At the DFT (LDA) level, YBiSSe2 in R3m (remark: without LO-TO splitting) shows a maximum zone-center phonon frequency (no LO-TO splitting) of 260 cm^-1.
According to DFT (r2SCAN), TaWN2 in No. 44 has an average volume per atom of 10.5 A^3/atom.
According to hybrid DFT (HSE06), CsK3SeS5 in No. 8 (remark: doubtful: it includes the strain energy of another functional's geometry) has an energy relative to the composition-weighted average of CsK3Se6 and CsK3S6 in their Cm forms of 3.707 meV per atom.
At the HSE06@PBE level, the (100) face of ordered Si0.5Ge0.5O2 in No. 65 (12.3 Å thick film) shows an electron affinity (EA) of 5.00 eV.
According to r²SCAN+D3(BJ), In5NP3As in Imm2 has an enthalpy of formation of -0.23 eV per atom.
At the DFT-PBEsol level, Sr2Sb2BiP in No. 74 shows an enthalpy of formation of -0.53 eV per atom.
At the PET-OMat-S (machine-learned potential) level, the (110) surface of NbN in I41md (5.1 Å film) shows a specific surface energy of 2.54 J m-2.
According to DFT (LDA), the (100) face of ordered Ga0.5Al0.5P in No. 31 (5.8 Å thick film) has a specific surface energy of 1.00 J m-2.
According to DFT-PBEsol, CdPdO2 in No. 53 (remark: without LO-TO splitting) has a maximum zone-center phonon frequency (no LO-TO splitting) of 597 cm^-1.
At the DFT-PBE level, the (110) face of chalcopyrite MgSiAs2 in No. 122 (4.2 Å thick film) shows an ionization potential of 5.38 eV.
At the PW91 level, the (010) face of ordered AlP0.75As0.25 in No. 8 (7.9 Å thick film) shows an ionization potential of 5.58 eV.
According to DFT-PBEsol, Cd4S2TeSe in No. 121 (remark: doubtful) has an εs of 11.7.
According to Stillinger-Weber (force field), Zn3Cd2S4Se in No. 8 has an arithmetic mean of the Voigt and Reuss shear moduli of 34.36 GPa, an E_Hill of 88.99 GPa, a highest phonon frequency at q = 0 for the cell used in the calculation of 450.7 cm^-1, an energy relative to the composition-weighted average of Cd5S4Se and Zn5S4Se in their Imm2 forms of 15.75 meV per atom, a ν_VRH of 0.295 and an aggregate compressional wave velocity VP of 5.034 km s⁻¹.
At the DFT-PBEsol level, the (010) face of ordered Sn0.5Ge0.5O2 in No. 65 (6.6 Å thick film) shows an electron affinity (EA) of 6.52 eV.
At the r²SCAN+D3(BJ) level, a sheet of NiGa2S4 in P-3m1 (1 layer) (remark: not the ground state) shows a cleavage energy Ecl of 0.29 J m-2.
Experiment gives Li2TiF6 (P42/mnm) a volume of 10.64 Å³/atom (diffraction). According to PET-MAD-S 1.6+D3(BJ) (machine-learned potential), Li2TiF6 in No. 136 has an average volume per atom of 10.3 A^3/atom.